Computed values

TiTa₂Co₉ in P4/mmm by DFT-r2SCAN -> density 11.08 g/cm³, energy above competing phases 35 meV/atom, cohesive energy 5.36 eV/atom, states at Fermi level 0.68 per eV per atom
CaPdAs in Pnma by DFT-r2SCAN -> energy of formation -1.0 eV per atom
Y₂Fe₃Ir in R-3m by DFT-r2SCAN -> volume 17 Å³ per atom
Na₃TbHfO₅ in P4/nmm by DFT-r2SCAN -> volume 14 Å³ per atom
Ba₂YRuO₆ in Fm-3m by DFT-r2SCAN -> volume 15 Å³ per atom [experiment: volume 14.50 Å³/atom (diffraction)]
LaNbO₃ in Pca2₁ by DFT-r2SCAN -> net moment 0.0 μB per atom
Co2Mn3SiO10(OH)2 in P2/m, (20-1) surface by r²SCAN+rVV10 (remark: may be polar) -> surface energy 1.6 J/m²
HfNbFe₃Rh in P4mm by DFT-r2SCAN (remark: the magnetic order is undecided) -> largest atomic moment 2.83 μB, magnetisation 0.00 T, size of the spin polarisation at Fermi level 0.00 %, lead of parallel spins over the best other order -2 meV per magnetic atom
Lu₂Ta₃ReRu₉Sn₅ in I-4m2 by DFT-r2SCAN -> shear modulus 118 GPa, Young's modulus 299 GPa
Sm₄EuNi₃C in Pmmn by DFT-r2SCAN -> density 7.40 g/cm³, energy above competing phases 63 meV/atom, states at Fermi level 0.74 per eV per atom
SrCeMnCrO₆ in P2₁ by r²SCAN+U -> bulk modulus 161 GPa
ZnHf2O5 in Cmc21 by DFT-r2SCAN -> calculated band gap 4.3 eV
Ni₉Rh₄In₃ in P-43m by DFT-r2SCAN -> energy of formation 0.0 eV per atom
L10 MnRh in P4/mmm by DFT-PBEsol -> shear modulus 147 GPa, Young's modulus 361 GPa
Ga₃Ge₂ in R-3m by DFT-r2SCAN -> density 5.50 g/cm³, energy above competing phases 48 meV/atom, cohesive energy 3.21 eV/atom, states at Fermi level 0.15 per eV per atom
Ca₃N₂ in I4/m by DFT-r2SCAN -> energy of formation -0.8 eV per atom [experiment: Ca3N2 (Ia-3): formation enthalpy -439 kJ/mol (by oxide melt drop solution calorimetry)]